{"formula": "R8 germanium", "xc": "vdW-DF-C09", "average DOS within approximately ±0.4 eV of the Fermi level [states/eV per atom]": 0.128}
{"formula": "SiSe2", "sg": "Ibam", "case": "neutral Se-on-Si antisite, 36-atom cell", "xc": "PBE+D3(BJ)", "average nearest-neighbor outward relaxation at the defect site [Å]": 0.219, "largest displacement magnitude among host-lattice atoms [Å]": 0.395}
{"formula": "Hf3SSe5", "sg": "P3m1", "case": "neutral S vacancy, 36-atom cell", "xc": "r2SCAN+D3(BJ)", "remark": "doubtful: the moment doesn't fit the electron count, so bands are partly filled on this k-mesh", "M_tot per cell [μB]": 1.75, "largest atomic spin magnetic moment [μB]": 0.250}
{"formula": "Zn2Sc3GaO8", "sg": "R-3m", "xc": "r2SCAN+D3(BJ)", "bulk modulus K [GPa]": 174}
{"formula": "2H-SiGe", "case": "Sb dopant on a Si site (Sb_Si), 1 in 18", "measured": "Si0.5Ge0.5 (alloy, amorphous): optical gap = 1.45 eV (film, hydrogenated a-Si,Ge:H, about 50 at.% Ge, glow discharge, Tauc plot)", "xc": "GGA-PBE", "calculated widest DOS gap near the Fermi level E_F [eV]": 0.331, "calculated energy of the lowest unoccupied state relative to the highest occupied state [eV]": 0.000}
{"formula": "PbSi₃C₄", "sg": "P3m1", "xc": "PET-OMat-S (machine-learned potential)", "remark": "without LO-TO splitting", "ω_max(Γ) [cm-1]": 878}
{"formula": "FeCu", "sg": "P4/mmm", "case": "(110) facet, 5.2 Å film", "xc": "RPBE", "average DOS within approximately ±0.2 eV of the Fermi level [states/eV per atom]": 1.007, "near-E_F spin polarization [%]": -67.03, "largest atomic spin magnetic moment [μB]": 2.862}
{"formula": "Al₄P₃As", "sg": "Cm", "xc": "HSE", "calculated E_gap [eV]": 2.16}
{"formula": "WC-type tantalum monocarbide", "measured": "TaC (B1, Fm-3m): shear modulus = 220 GPa (300 K); TaC (Fm-3m): Young's modulus = 560 GPa", "xc": "GGA-PBEsol", "average DOS within approximately ±0.4 eV of the Fermi level [states/eV per atom]": 0.737, "shear modulus (VRH average) [GPa]": 148.9, "Young's modulus (Voigt–Reuss–Hill average) [GPa]": 385.0, "single-crystal elastic constant C11 [GPa]": 541.4, "single-crystal elastic constant C12 [GPa]": 185.6, "single-crystal elastic constant C13 [GPa]": 143.8}
{"formula": "B₂PN", "sg": "Pmc2₁", "xc": "GLLB-SC", "calculated E_gap [eV]": 1.34}
{"formula": "HfPtSi", "sg": "F4̄3m", "case": "Co dopant on a Pt site (Co_Pt), 12.5% Co", "xc": "GGA-PBEsol", "calculated widest DOS gap near the Fermi level E_F [eV]": 1.210, "calculated energy of the lowest unoccupied state relative to the highest occupied state [eV]": 0.000}
{"formula": "tungsten diselenide", "case": "Nb dopant on a W site (Nb_W) in a sheet, 25% Nb", "xc": "GGA-PBEsol", "remark": "doubtful", "M_tot per cell [μB]": 0.271, "largest atomic spin magnetic moment [μB]": 0.056}
{"formula": "alpha2-Ti₃Ga", "case": "(0001) facet, 20.7 Å film", "xc": "PET-OMAD-S (machine-learned potential)", "E_surf [J/m^2]": 1.89}
{"formula": "romarchite (stannous oxide)", "case": "two-dimensional structure, 2 layers", "measured": "SnO (P4/nmm): ionisation energy = 4.65 eV (film, p-type, measured in air, photoelectron spectroscopy in air)", "xc": "LDA", "ionization potential (IP) [eV]": 4.53}
{"formula": "SnSi2CGe2", "sg": "Cm", "case": "Bi substituting for Sn (next to 2 C), 16.7% Bi", "xc": "r²SCAN", "average DOS within approximately ±0.4 eV of the Fermi level [states/eV per atom]": 0.156}
{"formula": "lithium bromide", "sg": "I4/mmm", "case": "neutral interstitial H atom (Hᵢ), under +2% of biaxial strain in the (001) plane, 32-atom cell", "measured": "undoped LiBr (NaCl structure, Fm-3m): band gap = 7.6 eV", "xc": "B3LYP", "remark": "doubtful", "calculated widest DOS gap near the Fermi level E_F [eV]": 3.166}
{"formula": "TaTiSi₂", "sg": "Cmmm", "case": "(100) facet, 8.9 Å film", "xc": "r²SCAN", "workfunction [eV]": 4.09}
{"formula": "NbSiC₂", "sg": "P3m1", "case": "Mo dopant on a Nb site (Mo_Nb) (site 2 of 2), 1 in 8", "xc": "GGA-PBE", "ΔE_sub [eV]": 0.70}
{"formula": "HfTe2", "sg": "Fd-3m", "case": "(001) surface, 11.3 Å film", "xc": "CHGNet 0.3.0 (machine-learned potential)", "E_surf [J/m^2]": 0.13}
{"formula": "CdZnSnO₄", "sg": "Imma", "xc": "GGA-PBEsol", "formation energy [eV/atom]": -1.35}
{"formula": "L1₁-ordered PtCu", "case": "(101̄0) facet, 5.5 Å film", "xc": "GGA-PBE", "E_surf [J/m^2]": 1.79}
{"formula": "In₃P₂Sb", "sg": "I4̄m2", "case": "(100) facet, 8.6 Å film", "xc": "PW91", "electron affinity [eV]": 4.00}
{"formula": "cuprite-type argentous oxide", "case": "(111) facet, 5.4 Å film", "xc": "PBE+D4", "ionization potential (IP) [eV]": 5.38}
{"formula": "Ni₃In₂S₂ shandite", "measured": "a = 5.365, c = 13.541 Å (powder XRD)", "xc": "GGA-PBE", "lattice constant a [Å]": 5.436, "lattice parameter c [Å]": 13.64}
{"formula": "GaIn₂PAs₂", "sg": "I4̄m2", "case": "(100) facet, 6.3 Å film", "xc": "PET-OMat-S (machine-learned potential)", "E_surf [J/m^2]": 0.54}
{"formula": "Pb₂TeS", "sg": "P4/mmm", "xc": "PET-OMat-S (machine-learned potential)", "Θ_D (elastic) [K]": 182.1}
{"formula": "ScAlN₂", "sg": "P3m1", "case": "(112̄0) facet, 10.0 Å film", "xc": "LDA", "ionization potential (IP) [eV]": 4.59}
{"formula": "TiWN", "sg": "P3m1", "case": "(112̄0) facet, 7.5 Å film", "xc": "revPBE", "workfunction [eV]": 3.47}
{"formula": "rock-salt barium monoxide", "sg": "Fm3̄m", "case": "(110) facet, 7.9 Å film", "measured": "BaO (Fm-3m): electron affinity = 1 eV", "xc": "GGA-PBE", "electron affinity [eV]": 1.14}
{"formula": "layered LiTiO₂", "case": "neutral vacant Li site (Va_Li), 28-atom cell", "xc": "r²SCAN", "average DOS within approximately ±0.4 eV of the Fermi level [states/eV per atom]": 0.418}
{"formula": "anti-NiAs-type niobium mononitride", "case": "O dopant on a N site (O_N), 1 in 18", "xc": "GGA-PBEsol", "ΔE_sub [eV]": -0.65}
{"formula": "GaAlSb₂", "sg": "R3m", "case": "Zn dopant on a Ga site (Zn_Ga), 25% Zn", "xc": "WC", "calculated energy of the lowest unoccupied state relative to the highest occupied state [eV]": 0.000}